According to HSE, a (11-20)-oriented surface of ZnGeN2 (zinc germanium nitride) in R3m (6.4 Å thin film) has a computed bandgap of 1.69 eV. Measurements on bulk ZnGeN2 (Pna21) find a band gap of 3.2 eV.
According to MACE-MPA-0 (machine-learned potential), a neutral In vacancy in InGa3N4 in P63mc (32-atom cell, from the pure elements) has a defect formation energy of 5.19 eV.
According to PBE0, Sc2TiSiO7 in Cm has a computed bandgap of 6.77 eV.
According to GGA-PBEsol, a (10-10)-oriented surface of MnSb (manganese antimonide) in P63/mmc (10.3 Å thin film) has an electronic density of states near the Fermi level (within about 0.2 eV) of 0.591 states/eV per atom, a spin polarisation near the Fermi level of 5.23 % and a largest atomic spin magnetic moment of 3.250 μB.
According to r²SCAN, PaS2 in Fm-3m has a largest atomic spin magnetic moment of 0.884 μB.
At the revTPSS level, Ga(Si) (site 2 of 2) in 4H-silicon carbide (1 in every 16 substituted) shows a computed largest spacing between adjacent energy levels near the Fermi level of 1.799 eV and a computed HOMO-LUMO energy gap ΔEHL of 0.000 eV. When undoped SiC (4H, P63mc) is measured, the band gap is 3.26 eV (below 5 K).
According to HSE06@PBE, a (110)-oriented surface of C (carbon) in Fd-3m (6.3-Å-thick slab passivated with hydrogen) has a valence band maximum below the vacuum level of 3.89 eV.
At the HSEsol level, a (001)-oriented surface of galena (lead(II) sulfide) (12.0 Å thin film) shows a valence band maximum below the vacuum level of 4.91 eV. When PbS (Fm-3m) is measured, the ionisation energy is 5 eV (photoemission threshold).
At the GGA-PBEsol level, kesterite CZTSe shows a lattice parameter along the a axis of 5.672 Å and a c of 11.30 Å. In experiments on it, a = 5.69 Å (polycrystal, X-ray diffraction).
According to MEAM (force field), the (110) surface of CoPd in Pmmm (4.2 Å film) has a surface formation energy of 1.72 J/m2.
At the GGA-PBEsol level, CaMgTe4 in P21/c shows an average volume per atom of 31.4 Å3/atom.
According to r²SCAN, a neutral Al vacancy in wurtzite AlN in P63mc (36-atom cell) has a mean outward NN displacement Δr around the defect of 0.187 Å and a largest displacement of a host atom of 0.189 Å.